Computed values

Formula, Space group, Case, Theory, Remark, Result, lab value
KCoF₃, "P4/mmm, no. 123", under 1.5 GPa pressure, rSCAN, -, density of states within about 0.4 eV of the Fermi energy 0.693 states/eV per atom; highest spin magnetic moment among all atomic sites 2.727 μ_B, "KCoF3 (P4/mmm) at ambient pressure: ordered moment 3.33 μB (powder, for Co, neutron diffraction)"
ilmenite-type ZnTiO₃, -, -, rigid-ion Morse (force field), without LO-TO splitting, top zone-centre optical mode 799 1/cm, -
α-Al, -, -, PBE, -, incompressibility 86 GPa, bulk modulus 75 GPa (adiabatic)
Sr₂HfZrO₆, "I4/m, no. 87", -0.5% isotropic strain within the (001) plane, PBE, -, strain component in the direction normal to (001) 0.264 %, -